DFT results

With PBE, we obtain for rhombohedral Y2CaTe2S2 (space group R-3m) a net moment of 0.00 μB/atom. Calculations on orthorhombic Mn2TiSi6 (space group C222) (nonmagnetic calculation) with r2SCAN yield a bulk modulus of 191 GPa. Calculations on KVMoO6 (space group P1) with HSE06 yield a computed band gap of 3.96 eV. Calculations on CaSeO3 (space group P41) with r2SCAN yield a density of 3.93 g/cm³, an energy above competing phases of 81 meV/atom and a cohesive energy of 4.58 eV/atom. Calculations on CsAuO2 (space group Pnma) with r²SCAN+rVV10 yield a net moment of 0.00 μB/atom. With r²SCAN+U+rVV10, we obtain for orthorhombic MoVRbF6 (space group Pmmm) a density of 4.04 g/cm³ and an energy above competing phases of 51 meV/atom. Calculations on trigonal Ra2SiO4 (space group P3m1) with r2SCAN yield a volume of 19.4 Å³/atom. With r2SCAN, we obtain for tetragonal BiMnNa (space group P4/nmm) a net moment of 0.00 μB/atom. Calculations on tetragonal CrRbI2F2 (space group P4/mmm) with r²SCAN with spin-orbit coupling, self-consistent yield a self-consistent anisotropy constant K in r2SCAN of -0.20 MJ/m³ and a self-consistent anisotropy energy per magnetic atom in r2SCAN of -0.187 meV. Calculations on MgCr3O6 (space group R3) with r2SCAN yield an energy of formation of -2.46 eV/atom. With r2SCAN, we obtain for orthorhombic Fe2Lu3Si3 (space group Cmcm) a largest atomic moment of 2.04 μB, a magnetisation of 0.00 T, a size of the spin polarisation at Fermi level of 0.0 % and a lead of parallel spins over the best other order of -93 meV per magnetic atom. Calculations on cubic Rb2Te with r²SCAN with spin-orbit coupling yield a spin splitting at the valence edge in r2SCAN of 0.000 meV, a Rashba coefficient of the valence edge in r2SCAN of 0.00 eV Å, a spin splitting at the conduction edge in r2SCAN of 0.000 meV, a Rashba coefficient of the conduction edge in r2SCAN of 0.00 eV Å and a valley splitting of the valence edge in r2SCAN of 0.000 meV. Calculations on Cs2PbF6 (space group Fm-3m) with r²SCAN+rVV10 yield a volume of 20.8 Å³/atom. As measured, Li4SiO4 (P21/m) has a formation enthalpy of -552.5 kcal/mol (298 K, crystalline, from the elements). Calculations on tetragonal Li4SiO4 (space group P-421c) with r2SCAN yield an energy of formation of -2.49 eV/atom. With PBE, we obtain for monoclinic ZrBr (space group C2/m) a computed band gap of 0.00 eV. Calculations on Ca2Ag6Al11 (space group R-3m) with r2SCAN yield a net moment of 0.00 μB/atom. With r2SCAN, we obtain for rhombohedral SiO2N (space group R-3) a net moment of 0.00 μB/atom. Calculations on rhombohedral Pt3Zn2O8 (space group R3m) with r2SCAN yield a shear modulus of 47 GPa and a Young's modulus of 119 GPa. With HSEsol, we obtain for orthorhombic Si2P2S (space group Cmc21) a computed band gap of 2.19 eV. Calculations on monoclinic Th2CaI6 (space group C2/m) with r²SCAN+rVV10 yield an energy of formation of -1.41 eV/atom. Calculations on tetragonal CoSb2O6 (space group P42/mnm) with r²SCAN+U+rVV10 yield an energy of formation of -1.64 eV/atom. With r²SCAN+rVV10, we obtain for Cs3HgCl5 (space group P2221) a net moment of 0.00 μB/atom. With PBE against the same mixture, we obtain for NaCaSbO4 (space group P2/m) (compare: mixture) an energy in PBE above the mixture of its competing phases of 1 meV per atom. With r2SCAN, we obtain for BaPd5Pb3 (space group Cmcm) an energy of formation of -0.42 eV/atom. Calculations on cubic MoAgRb2I6 (space group Fm-3m) with HSE06 yield a net moment of 0.00 μB/atom. With r2SCAN, we obtain for rhombohedral ReAg3O5 (space group R-3) a density of 6.47 g/cm³, an energy above competing phases of 129 meV/atom, a cohesive energy of 4.24 eV/atom and a states at Fermi level of 0.10 per eV per atom. Calculations on trigonal Zn2CaN2 (space group P-3m1) with AFQMC on cohesion (against r²SCAN) yield a correction by AFQMC to the cohesive energy of -0.09 eV per atom. With HSE06, we obtain for Na2CN2 (space group C2/m) a computed band gap of 4.52 eV. With r2SCAN, we obtain for hexagonal Be5Ti (space group P6/mmm) an energy of formation of -0.21 eV/atom. Calculations on tetragonal TiZrPb2O6 (space group I4mm) with r²SCAN+rVV10 yield a volume of 13.4 Å³/atom. Experimentally, KAgN2O6 (P21/c) has a volume of 14.08 Å³/atom (diffraction). Calculations on rhombohedral KAgN2O6 (space group R3) with r²SCANh yield a volume of 13.9 Å³/atom. With r²SCAN+rVV10, we obtain for rhombohedral ZrFeI3Cl3 (space group R3) a computed least direct gap of 1.11 eV.